Benchmark for eta-carbide-type Zr4Rh2O

Band gap: measured: 0 eV (metallic, no gap) | calculated: r2SCAN meta-GGA 0.00 eV